Computed values

At the DFT (PBE) level, Na3As-type Rb3As in P63/mmc (under biaxial strain of -1% in the (0001) plane) (remark: without LO-TO splitting) shows a highest zone-center phonon of 97 cm-1.
According to PET-OMAD-S (machine-learned potential), HfSiC2 in P63mc (remark: without LO-TO splitting) has a highest zone-center phonon of 830 cm-1.
At the SevenNet-0 (machine-learned potential) level, SrAu2S4 in I41/a (remark: without LO-TO splitting) shows a highest zone-center phonon of 358 cm-1.
According to DFT (PBEsol), B2 RuAl in Pm-3m (at 6 GPa) (remark: without LO-TO splitting) has a highest zone-center phonon of 339 cm-1.
According to DFT (PBE), AuCuHgI4 in P222 (remark: without LO-TO splitting) has a highest zone-center phonon of 128 cm-1.
At the DFT-LDA level, ZrTi3O8 in Cmmm (shear strain of +4.5% between the [100] and [010] directions) (remark: without LO-TO splitting) shows a highest zone-center phonon of 808 cm-1.
At the WC level, Sr2TiPbO6 in Fm-3m (remark: without LO-TO splitting) shows a highest zone-center phonon of 803 cm-1.
According to PET-MAD-S 1.6 (machine-learned potential), W3Ta in P2/m (remark: without LO-TO splitting) has a highest zone-center phonon of 191 cm-1.
According to PET-OMat-S (machine-learned potential), MnCo6Ni5 in P3m1 (remark: without LO-TO splitting) has a highest zone-center phonon of 290 cm-1.
At the PET-OMat-S (machine-learned potential) level, MoNi in R-3m (remark: without LO-TO splitting) shows a highest zone-center phonon of 219 cm-1.
At the SevenNet-0 (machine-learned potential) level, HfZrTiN3 in P3m1 (remark: without LO-TO splitting) shows a highest zone-center phonon of 541 cm-1.
According to PET-OMat-S (machine-learned potential), RbAu3PI in P3m1 (remark: without LO-TO splitting) has a highest zone-center phonon of 344 cm-1.
According to PET-OMat-S (machine-learned potential), HfCo3 in R-3m (remark: without LO-TO splitting) has a highest zone-center phonon of 234 cm-1.
Experiment gives LiCl (Fm-3m) a highest zone-centre phonon of 201 cm⁻¹ (film, far-infrared transmission). According to DFT (PBE), rock-salt LiCl (under uniaxial strain of +1.6% in the [001] direction) (remark: without LO-TO splitting) has a highest zone-center phonon of 180 cm-1.
According to PET-MAD-S 1.6 (machine-learned potential), AlB2-type ZrB2 in P6/mmm (under biaxial strain of -2.4% in the (0001) plane) (remark: without LO-TO splitting) has a highest zone-center phonon of 748 cm-1.
At the DFT (PBE) level, BeCdZn6S8 in P-42m (remark: without LO-TO splitting) shows a highest zone-center phonon of 498 cm-1.
At the DFT (PBE) level, a 2D slab of SnSeTe (remark: without LO-TO splitting) shows a highest zone-center phonon of 217 cm-1.
According to DFT (PBE), In2GaPAs2 in Imm2 (under biaxial strain of +1% in the (100) plane) (remark: without LO-TO splitting) has a highest zone-center phonon of 300 cm-1.
According to PET-MAD-S 1.6 (machine-learned potential), SiGe2P4 in P21/m (remark: without LO-TO splitting) has a highest zone-center phonon of 505 cm-1.
At the PET-OMat-S (machine-learned potential) level, MnPtTe2 in Imm2 (remark: without LO-TO splitting) shows a highest zone-center phonon of 181 cm-1.
At the DFT (PBE) level, LaBiGa2O6 in R3 (remark: without LO-TO splitting) shows a highest zone-center phonon of 646 cm-1.
At the DFT-LDA level, SnSbBr in P3m1 (remark: without LO-TO splitting) shows a highest zone-center phonon of 169 cm-1.
According to MACE-MPA-0 (machine-learned potential), Cd2AsI in R-3m (remark: without LO-TO splitting) has a highest zone-center phonon of 113 cm-1.
In the lab, unstrained Cu2O (Pn-3m) shows a highest zone-centre phonon of 79 meV (Γ4- (Γ15-) mode). At the rigid-ion Morse (force field) level, Cu2O in Pn-3m (shear strain of +1.5% between the [001] and [110] directions) (remark: without LO-TO splitting) shows a highest zone-center phonon of 708 cm-1.